First-principles data

crystal & space group & system & functional & remark & result & measured \\
\hline
Ga4Se3S & P3m1, #156 & - & PBE+D3(BJ) & without LO-TO splitting & highest phonon wavenumber at q = 0 (without LO–TO splitting) 324 cm^-1 & Ga4Se3S (alloy, P-6m2): highest zone-centre phonon 324.9 cm⁻¹ (300 K, Raman scattering) \\
tetragonal TlSe & I4/mcm & - & hybrid DFT (HSE06) & - & calculated band gap 0.68 eV & band gap 0.75 eV (tetragonal) \\
niccolite (NiAs) & - & initial space group P63/mmc & DFT (r2SCAN) & doubtful: it includes the strain energy of another functional's geometry & ΔH_f -0.31 eV per atom & formation enthalpy -73.3 kJ/mol (298.15 K) \\
Bi2TeSe & P3m1 & - & DFT (LDA) & doubtful: it includes the strain energy of another functional's geometry & ΔH_f -0.22 eV per atom & - \\
MoSSe & - & 2D form, +1% equibiaxial in-plane strain & DFT (PBE) & doubtful & ionization potential 5.40 eV & - \\
LiRhPtBi & F-43m, #216 & - & DFT (PBE) & - & calculated band gap 0.00 eV & - \\
TaNbC2 & P-6m2, #187 & using the TaNbN2 cell parameters & DFT (PBE) & - & ⟨d_NN⟩ 2.235 Å; mean C-site bond distance (CN = 6) 2.237 Å & - \\
Fe6CoNi & Amm2, #38 & - & PET-OMat-S (machine-learned potential) & - & cell volume per atom 11.5 Å^3/atom & - \\